With DFT-PBEsol, we obtain for KRbNaBiF6 (F-43m) a volume of 18 Å³ per atom. Calculations on InAl₂NAs₂ (Imm2) with DFT-PBEsol yield an elastic Debye temperature of 371.9 K. With DFT-HSE06, we obtain for CdSb₂ (Pna2₁) a density of 5.472 g/cm³, a mean distance to the nearest neighbour of 2.803 Å, a lattice constant a of 11.22 Å, a lattice constant b of 6.221 Å, a lattice constant c of 6.189 Å and a mean distance from Cd to its 4 nearest neighbours of 2.850 Å. With PBE0, we obtain for Be2TeSe (Cmmm) a calculated band gap of 3.8 eV. Calculations on Cs2MgH4 (I4/mmm) with DFT (LDA) (remark: without LO-TO splitting) yield a highest zone-center phonon frequency of 1073 cm⁻¹. Calculations on CuGeTe (Pmn21) with DFT-r2SCAN yield a volume of 21 Å³ per atom. With r2SCAN+D3(BJ), we obtain for WSSe (R3m) (+0.5% biaxial strain in the (0001) plane) a lattice constant a of 3.251 Å, a lattice constant c of 18.97 Å, a density of 8.460 g/cm³, a mean distance to the nearest neighbour of 2.453 Å, a shortest distance from W to its first shell of neighbours of 2.415 Å and a longest distance from W to its first shell of neighbours of 2.528 Å. With DFT-PBEsol, we obtain for Nb₂Ti₂CN (Pm) (remark: doubtful: it relaxed to a cell whose proportions differ from the given one's by over 8%) a lowest optical phonon at the zone centre (negative if imaginary) of 87.52 cm⁻¹, an electron-phonon coupling constant λ of 0.397 and an electrons' mean free path at 300 K of 4.154 nm. With r2SCAN+rVV10+SOC, we obtain for CdHg2ZnTe4 (P-4m2) (-2% biaxial strain in the (110) plane) a volume of 32 Å³ per atom. Calculations on K₅AuBr₄ (C2/m) with DFT-r2SCAN (remark: doubtful) yield a mean electron effective mass of 0.90 electron masses. With GFN1-xTB (tight binding), we obtain for ordered BeTe₀.₇₅Se₀.₂₅ (Amm2) (+1% biaxial strain in the (010) plane) (remark: without LO-TO splitting) a highest zone-center phonon frequency of 694 cm⁻¹. With DFT-PBEsol, we obtain for Ti₂Rh (I4/mmm) (-0.5% biaxial strain in the (100) plane) a lowest optical phonon at the zone centre (negative if imaginary) of 178.8 cm⁻¹. Calculations on Hg₂Mg₂STe₂Se (Amm2) with DFT-PBEsol yield a bulk modulus of 44 GPa. Calculations on delafossite CuInO2 (R-3m) (+1% uniaxial strain along [0001], other dimensions held) with DFT-r2SCAN yield a mean distance to the nearest neighbour of 1.935 Å, a shortest distance from In to its first shell of neighbours of 2.194 Å and a longest distance from In to its first shell of neighbours of 2.194 Å. With DFT-r2SCAN, we obtain for HfV₂Ga₄ (I4/mmm) a lowest optical phonon at the zone centre (negative if imaginary) of 102.8 cm⁻¹. With PET-OMat-S (machine-learned potential), we obtain for AgAl (I4₁/amd) a volume of 17 Å³ per atom. Experiment gives AgAl (R-3m) a volume of 17.18 Å³/atom (diffraction).